Simulation summary

We ran PBEsol on Ba4GeIn2Mg2Si3 (space group Fmm2) and found that its DOS near EF (about ±0.4 eV) is 0.487 states/eV per atom.
We ran HSE06 on rhombohedral BiAlO3 (space group R3c) and found that its calculated bandgap is 3.97 eV.
We ran PBEsol on LaPrZn6Si4 (space group P6/mmm) and found that its magnetic moment is 0.19 μB per atom.
When ClKO3 (space group Pnma) is calculated with SevenNet-0 (machine-learned potential), the cell volume per atom is 18.5 Å3/atom. In the lab, ClKO3 (Pnma) shows a volume of 17.35 Å³/atom (296 K, diffraction).
When Cd4HgRh2Si (space group R3m) is calculated with PET-OMAD-S (machine-learned potential), the G_VRH is 14.51 GPa, the Hill-averaged Young's modulus is 40.81 GPa, the C11 is 123.7 GPa, the C12 is 89.43 GPa, the C13 is 57.02 GPa and the C33 is 66.43 GPa.
When InGaAl2Sb4 (space group Pm) is calculated with PBE, the calculated bandgap is 0.28 eV.
We ran PBE on GaO3Sc (space group R32) and found that its K0 is 183 GPa.
When rock-salt NTi (sheared by +1.5% between the [001] and [110] axes) is calculated with MEAM (force field) (remark: without LO-TO splitting), the highest phonon wavenumber at q = 0 (without LO–TO splitting) is 546 cm⁻¹.
We ran HSE06 on tetragonal O3PbTi (space group P4mm) (+1% (110) biaxial strain) and found that its calculated minimum direct energy gap is 3.869 eV.
When MgO2Zn (space group P-6m2) is calculated with r2SCAN, the calculated bandgap is 1.71 eV. Experiment gives Mg0.5Zn0.5O (alloy) a band gap of 4.5 eV (film).
We ran r2SCAN on full-Heusler Co2GaMn and found that its C12 is 152.2 GPa, its C44 is 154.7 GPa, its maximum local spin moment is 3.025 μ_B, its ν (Hill average) is 0.273, its longitudinal sound speed in the polycrystalline material is 6.021 km s⁻¹ and its transverse sound velocity vt of the polycrystalline aggregate is 3.364 km s⁻¹. Experiment gives Co2GaMn (Fm-3m) an ordered moment of 3 μB (L21, for Mn).
When CdF8Sr3 (space group Pm-3m) is calculated with PBE, the minimum optical phonon frequency ω_min at the Γ point (imaginary modes negative) is -71.24 cm⁻¹, the ε∞ (isotropic average) is 2.357, the long-wavelength index of refraction (isotropic average) is 1.535 and the Δn (ne − no) is 0.000.
When CGe3 (space group P-4m2) is calculated with PBE, the G_VRH is 60.74 GPa, the Hill-averaged Young's modulus is 148.7 GPa, the C11 is 156.9 GPa, the C12 is 55.47 GPa, the C13 is 54.81 GPa and the C33 is 165.6 GPa.
We ran GW (G0W0@PBEsol) on SSeSn (space group P-3m1) (-2.4% (0001) biaxial strain) and found that its calculated bandgap is 1.16 eV. In the lab, SSeSn (alloy, P-3m1) shows a band gap of 1.59 eV (nanostructure, diffuse reflectance).
We ran PBEsol on Ta2CrC2 (space group R-3m) (spins alternating (11-20) planes) and found that its cell volume per atom is 11.6 Å3/atom.
When Al3As3N8 (space group Pm) is calculated with SevenNet-l3i5 (machine-learned potential), the E_f is -0.31 eV atom⁻¹.
When Si5C4Ge (space group Cm) (+2.25% shear strain between [100] and [010]) is calculated with PBE, the DOS near EF (about ±0.2 eV) is 0.115 states/eV per atom, the strain energy is 1.559 meV per atom and the tangential stress is 1.810 GPa.
When Ga3InSe2Te2 (space group P3m1) (under an applied pressure of 2 GPa) is calculated with PBE+D3(BJ), the relative volume variation is -5.707 %.
We ran optB88-vdW on TiMoSi2 (space group Pmm2) (+0.75% biaxial strain in the (001) plane) and found that its DOS near EF (about ±0.2 eV) is 0.468 states/eV per atom and its mean Fermi velocity ⟨vF⟩ is 5.233 10⁵ m/s.
We ran PBEsol on ZrW3C4 (space group R-3m) (on the lattice of ZrNb3C4) and found that its average nearest-neighbor distance is 2.225 Å and its mean bond length between the W site and its 6 nearest neighbours is 2.220 Å.
We ran MACE-MPA-0 (machine-learned potential) on MnVZn6 (space group P4/mmm) ((001) plane strained biaxially by -2.4%, remaining dimensions unchanged) and found that its strain energy is 12.77 meV per atom and its mean in-plane stress σ∥ (positive = tensile) is -6.363 GPa.
When CrSb2 (space group Pnn2) (uniaxial strain ε = -2.4% along [010]) is calculated with PBEsol, the cell volume per atom is 21.7 Å3/atom. Measurements on unstrained CrSb2 (Pnnm) find a volume of 22.59 Å³/atom (diffraction).
We ran LDA on NbO4Y (space group P-4m2) and found that its cell volume per atom is 11.1 Å3/atom. Experiment gives NbO4Y (C2/c) a volume of 12.22 Å³/atom (diffraction).
We ran PET-OMAD-S+D3(BJ) (machine-learned potential) on AsScSeTe2 (space group R3m) and found that its E_f is -0.73 eV atom⁻¹.